Simulation summary

trigonal Ti$_3$NbAl$_2$C$_2$ (titanium niobium aluminum carbide) (P3m1, no. 156), chlorine atom occupying a carbon lattice site (next to 6 Ti), 1 out of 8
functional: DFT-PBE
cell length a: 3.095 Å
c: 13.85 Å
avg. dopant–NN distance (6 neighbors): 2.295 Å
volume change per atom: 1.672 %

PdGe (palladium germanide), film with its surfaces parallel to the (001) planes, ~10 Å thick
functional: DFT-PBE
cell length a: 3.583 Å
b-axis lattice constant: 5.849 Å
mean nearest-neighbour (NN) spacing: 2.518 Å
thickness excluding van der Waals radii: 8.418 Å

rhombohedral ordered MnSe$_{0.5}$Te$_{0.5}$ (R3m, no. 160)
functional: DFT-PBEsol
remark: not the ground state
cell length a: 4.223 Å
c: 20.99 Å
theoretical density: 4.862 g/cm3
mean nearest-neighbour (NN) spacing: 2.547 Å
minimum nearest-neighbour distance: 2.491 Å

hexagonal Ti$_3$C$_2$Si (P6$_3$/mmc, no. 194), nitrogen atom occupying a carbon lattice site, N doping level: 25%
functional: DFT-r2SCAN
cell length a: 3.049 Å
c: 17.67 Å
avg. dopant–NN distance (6 neighbors): 2.127 Å
volume change per atom: -1.554 %

monoclinic Ge$_2$N$_2$O (Cm, no. 8), phosphorus atom occupying an oxygen lattice site, 1 out of 6
functional: DFT-PBEsol
cell length a: 5.775 Å
b-axis lattice constant: 9.614 Å
c: 5.119 Å
avg. dopant–NN distance (2 neighbors): 2.281 Å
volume change per atom: 1.736 %

hexagonal ZrSSe (P6$_3$mc, no. 186)
functional: r2SCAN+D3(BJ)
cell length a: 3.628 Å
c: 12.67 Å

monoclinic ordered CGe$_{0.5}$Si$_{2.5}$ (Cm, no. 8)
functional: DFT-PBE
cell length a: 7.116 Å
b-axis lattice constant: 7.083 Å
c: 4.915 Å
theoretical density: 3.179 g/cm3
mean nearest-neighbour (NN) spacing: 1.935 Å
cell angle beta (conventional cell): 91.41 degrees

rhombohedral Ga$_2$CO (R3m, no. 160)
functional: DFT-PBEsol
cell length a: 3.292 Å
c: 15.77 Å
theoretical density: 5.637 g/cm3
mean nearest-neighbour (NN) spacing: 1.965 Å
minimum nearest-neighbour distance: 1.929 Å

orthorhombic ordered TaSi$_{0.5}$Ge$_{0.5}$ (Pmm2, no. 25), gallium atom occupying a silicon lattice site, 1 out of 8
functional: DFT-r2SCAN
cell length a: 3.242 Å
b-axis lattice constant: 4.050 Å
c: 4.980 Å
avg. dopant–NN distance (12 neighbors): 2.886 Å
volume change per atom: 0.199 %

GeSi2 (P3m1), Sb substituting for Ge (site 1 of 4), 1 in 12
functional: DFT (LDA)
cell length a: 3.882 Å
c: 19.06 Å
avg. dopant–NN distance (4 neighbors): 2.564 Å
volume change per atom: 1.154 %

TlAlF4 (I4/mcm)
functional: DFT-PBEsol
cell length a: 5.068 Å
experimental value: a = 5.142, c = 12.807 Å (diffraction)

orthorhombic ordered Sn$_{0.5}$Si$_{0.5}$O$_2$ (Cmmm, no. 65)
functional: DFT-PBEsol
cell length a: 6.278 Å
b-axis lattice constant: 6.437 Å
c: 2.957 Å

HfSSe, free-standing 2D crystal
functional: DFT-PBEsol
cell length a: 3.655 Å
mean nearest-neighbour (NN) spacing: 2.571 Å
thickness excluding van der Waals radii: 3.011 Å
average bond length from Se to its 3 closest atoms: 2.661 Å

monoclinic NiCu intermetallic (C2/m, no. 12)
functional: DFT-PBEsol
cell length a: 7.821 Å
b-axis lattice constant: 3.510 Å
c: 4.970 Å
theoretical density: 9.400 g/cm3
mean nearest-neighbour (NN) spacing: 2.451 Å
cell angle beta (conventional cell): 108.2 degrees

trigonal ordered Ga$_{0.75}$Al$_{0.25}$Sb (P3m1, no. 156), tin atom occupying an antimony lattice site (site 2 of 4), Sn doping level: 6.25%
functional: DFT-r2SCAN
cell length a: 4.327 Å
c: 14.31 Å
avg. dopant–NN distance (4 neighbors): 2.620 Å
volume change per atom: -0.077 %

CdI2-type MgBr$_2$, selenium atom occupying a bromine lattice site, doped at 1 in 18, biaxially strained by -0.5% in the (0001) plane
functional: PBE+D3(BJ)
cell length a: 3.795 Å
c: 6.218 Å
avg. dopant–NN distance (3 neighbors): 2.607 Å
volume change per atom: -1.029 %